formula; symmetry; functional; remark; enthalpy of formation [eV per atom]; expt.
orthorhombic CsCu₂S₄V; Ama2; optB88-vdW; doubtful: it includes the strain energy of another functional's geometry; -1.02; -
tetragonal CaGaPt₂Si; I4mm; PET-OMat-S (machine-learned potential); -; -0.85; -
monoclinic ordered K₀.₅Rb₀.₅LiCdO₂; Cm; DFT-r2SCAN; -; -1.44; -
monoclinic Pb₃SSeTe; C2/m; r2SCAN+rVV10; doubtful: it includes the strain energy of another functional's geometry; -0.62; -
SrCaZnTe3; Cmcm; DFT-PBEsol; -; -1.22; -
LaSrMg4; F-43m; DFT (LDA); -; -0.09; -
tetragonal CdPRb; P4/nmm; PET-OMat-S+D3(BJ) (machine-learned potential); -; -0.34; -
monoclinic AlPt₂Si₂; C2/m; DFT-r2SCAN; -; -0.56; -
monoclinic BiLaLi₂Te₄; P2/m; optB88-vdW; doubtful: it includes the strain energy of another functional's geometry; -0.98; -
orthorhombic Ag₂O₃; Fdd2; DFT (LDA); -; -0.26; formation enthalpy = 33.9 kJ/mol (298 K)
monoclinic ordered Zn₀.₂₅Hg₀.₇₅Te₀.₂₅Se₀.₇₅; Cm; DFT-PBEsol; -; -0.28; -
monoclinic Cu₂In₂S₅Zn; Cm; DFT-PBEsol; -; -0.57; -
cubic Cd₃PbSe₄; Pm3̄m; PET-OMat-S (machine-learned potential); -; -0.47; -
triclinic ordered Sn₀.₅Ge₀.₅Te₁.₂₅Se₀.₇₅; P1; optB88-vdW; doubtful: it includes the strain energy of another functional's geometry; -0.09; -
Ti2ZrAl6; P6/mmm; revTPSS; -; -0.34; -
tetragonal Ag₄Cl₅Na; I4/mmm; DFT-PBEsol; -; -0.71; -
Pd2Ga2Al; P-3m1; PET-OMat-S (machine-learned potential); -; -0.61; -
tetragonal MnRuZn₄; P4/mmm; DFT-HSE06; doubtful: the cell isn't fully relaxed; -0.02; -
rhombohedral Al₂Ga₃N₃Sb₂; R3m; DFT-HSE06; -; -0.34; -
CuInSiSe4; I-4; MS0; -; -0.42; -
orthorhombic InMg₃Ni₂Rh₂; Fmmm; DFT-HSE06; -; -0.50; -
LaNaOSe; P4/nmm; MS1; -; -2.43; -
tetragonal AgB₂CuS₄; I4̄; r2SCAN+D4; -; -0.42; -
monoclinic S₄Sr; P2/m; MACE-MPA-0 (machine-learned potential); doubtful; -0.66; -
Ta2NbWC3; R3m; DFT-HSE06; doubtful: it includes the strain energy of another functional's geometry; -0.51; -
tetragonal GaGe₂NiSr; I4mm; AM05; -; -0.50; -
rhombohedral CaN₂Ta; R3̄m; DFT-r2SCAN; -; -1.43; formation enthalpy = -643.7 kJ/mol (powder, high-temperature oxide melt drop solution calorimetry)
Y2NiZn; Fm-3m; SOGGA; -; -0.32; -
orthorhombic Br₂CaClK; Cmcm; DFT-HSE06; -; -2.24; -
tetragonal ordered Pt₄CoZn₀.₅Hg₀.₅; I4/mmm; vdW-DF2; -; -0.05; -
In2Al2As3P; R3m; DFT-r2SCAN; -; -0.49; -
rhombohedral MoS₄Zr; R3m; rVV10; -; -1.15; -